At the HSEsol level, Al substituting for Ge (site 4 of 4) in Ge4SSe3 [Pm] (6.25% Al) shows a computed largest gap near EF of 0.527 eV, a computed HOMO-LUMO gap of 0.527 eV, a net magnetic moment of the simulation cell (spin only) of 1 μB and a maximum atom-resolved spin moment of 0.165 μB. In the lab, GeS0.25Se0.75 (alloy, Pnma) shows a band gap of 1.27 eV (nanostructure, diffuse reflectance).
At the PBE level, a Cd-on-Ga substitution (CdGa) in a sheet of Al3Ga2InTe6 (1 of 6 replaced) (remark: doubtful) shows an electron affinity (EA) of 4.84 eV.
At the r²SCAN level, the (11-20) surface of KBiS2 [R-3m] (6.1 Å film) shows an electron affinity (EA) of 3.34 eV.
At the SevenNet-l3i5 (machine-learned potential) level, IrPdGe [P4/nmm] (remark: without LO-TO splitting) shows a highest phonon wavenumber at q = 0 (without LO–TO splitting) of 248 cm^-1.
According to LDA, a neutral Li-on-Nb antisite defect (LiNb) (site 1 of 2) in rhombohedral ordered Na0.5Li0.5NbO3 [R3] (supercell size: 40 atoms) has a mean radial displacement of the defect's first coordination shell (positive outward) of 0.175 Å and a maximum host-atom displacement of 0.303 Å.
At the PW91 level, the (110) surface of zinc-blende SiGe [F-43m] (7.9 Å film, hydrogen-capped) shows an ionization energy of 4.56 eV.
At the PBE+D3(BJ) level, monoclinic ZnMg2Si3N6 [Cm] shows an average volume per atom of 10.7 A^3/atom.
According to GFN1-xTB (tight binding), B substituting for C (site 1 of 2) in Si2CGe [P3m1] (1 in 8) has an average DOS within approximately ±0.4 eV of the Fermi level of 0.094 states/eV per atom.
According to PBEsol, a vanadium-on-Ti substitution (4-fold site) in monoclinic ordered Zr0.5Ti0.5O2 [Cm] (16.7% V doping) (remark: doubtful) has a maximum atom-resolved spin moment of 0.843 μB.
According to SevenNet-l3i5 (machine-learned potential), monoclinic NiCoGeSi(100) surface [P21] (4.6 Å thin film) has a surface energy σ of 1.02 J m⁻².
According to revPBE, an As-on-Se substitution (AsSe) in trigonal HgCd2SeTe2 [P3m1] (1 of 4 replaced) (remark: doubtful) has a net magnetic moment of the simulation cell (spin only) of 0.103 μB and a maximum atom-resolved spin moment of 0.025 μB.
At the PBE level, monoclinic ordered PdTe0.5Se1.5 [P21] (remark: doubtful: it includes the strain energy of another functional's geometry) shows a ΔEf of -0.20 eV/atom.